Formula	Space group	System	Method	Remark	Calculated energy gap [eV]	experimental value
orthorhombic germanium monoxide	P2$_{1}$2$_{1}$2$_{1}$	-	DD-r2SCANH with spin-orbit coupling	-	2.0	-
orthorhombic Ag(C$_{6}$H$_{6}$)(ClO$_{4}$)	Cmcm	-	HSE06 hybrid DFT	-	4.3	-
rhombohedral Sr$_{24}$Ca$_{7}$NiO$_{32}$	R3m	-	PBE0	-	4.9	-
rhombohedral Bi$_{3}$AsTe$_{6}$	R3m	-	HSE06 with spin-orbit coupling	-	0.1	-
monoclinic K$_{2}$ZnBr$_{3}$Cl	P2$_{1}$/m	-	HSE06 hybrid DFT	-	5.1	-
monoclinic lanthanum tantalate	C2/c	-	r2SCAN meta-GGA	-	4.6	-
Gd4PbSb2	I-42d	-	r2SCAN+rVV10	-	0.0	-
tetragonal Ag$_{2}$CdGeSe$_{4}$	I$\bar{4}$	-	HSE06 hybrid DFT	-	1.1	-
orthorhombic Au$_{2}$O(SeO$_{3}$)$_{2}$	Pcca	nonmagnetic calculation	r2SCAN+rVV10	-	1.7	-
Ag2HgSnSe4	Pmn21	-	HSEsol	-	0.4	-
pyrochlore bismuth stannate	-	-	an optimally tuned hybrid with spin-orbit coupling	-	3.7	Bi2Sn2O7 (phase not stated): optical gap 2.75 eV (Tauc plot, hydrothermal powder, UV-vis diffuse reflectance)
rhombohedral GdBiTe$_{3}$	R$\bar{3}$m	-	r2SCAN+rVV10	-	1.2	-
tetragonal Ag$_{2}$BeGeSe$_{4}$	I$\bar{4}$	-	DD-RSH-CAM with spin-orbit coupling	-	2.0	-
orthorhombic BaY$_{15}$Pt$_{16}$P$_{16}$	Fmm2	-	r2SCAN meta-GGA	-	0.0	-
orthorhombic AgMgGaTe$_{3}$	C222	-	r2SCAN+rVV10	-	0.8	-
Cd3Se2S	Cc	-	HSE06 hybrid DFT	-	1.6	-
Pt3CuZn4	I4/mmm	-	r2SCAN meta-GGA	-	0.0	-
triclinic Pm$_{15}$ScSe$_{8}$O$_{48}$	P1	-	r2SCAN meta-GGA	4f levels left out	3.5	-
orthorhombic Sc$_{2}$Ni$_{2}$Ge$_{3}$	Cmcm	-	r2SCAN meta-GGA	-	0.0	-
rhombohedral silver indium selenide	R$\bar{3}$m	-	HSE06 hybrid DFT	-	0.1	AgInSe2 (chalcopyrite, I-42d): band gap 1.2 eV (298 K)
monoclinic Cu$_{2}$CdSiSe$_{3}$S	Cm	-	HSE06 hybrid DFT	-	1.7	-
monoclinic Sr$_{3}$Ga$_{2}$O$_{6}$	P2$_{1}$	-	an optimally tuned hybrid with spin-orbit coupling	-	5.9	-
orthorhombic Bi$_{3}$GeS$_{6}$	Cmc2$_{1}$	-	HSE06 with spin-orbit coupling	-	0.0	-
orthorhombic LiWSbO$_{6}$	Pna2$_{1}$	-	HSE06 hybrid DFT	-	4.2	-
triclinic Al$_{15}$ZrW$_{8}$O$_{48}$	P1	-	HSE06 hybrid DFT	-	1.0	-
chalcopyrite silver indium telluride	-	nonmagnetic calculation	HSE06 hybrid DFT	-	1.0	AgInTe2 (I-42d): band gap 0.95 eV (300 K, thermal gap)
trigonal Ba$_{3}$P$_{6}$O$_{6}$N$_{8}$	P$\bar{3}$	-	HSE06 hybrid DFT	-	6.0	-
BiSb3Te6	R-3m	-	HSE06 hybrid DFT	-	0.5	BiSb3Te6 (alloy, R-3m): band gap 0.17 eV (FTIR absorption edge)
YIn7Al24P32	P-43m	-	r2SCANh	-	2.5	-
rhombohedral BiSbTe$_{3}$	R3m	-	HSE06 hybrid DFT	-	0.7	-
Si8Se7S	P-1	-	HSE06 hybrid DFT	-	0.6	-
hexagonal scandium bromide	P6$_{3}$/mmc	-	HSE06 hybrid DFT	-	3.2	ScBr3 (R-3): optical gap 3.5 eV (p to d band edge, approximate, optical absorption)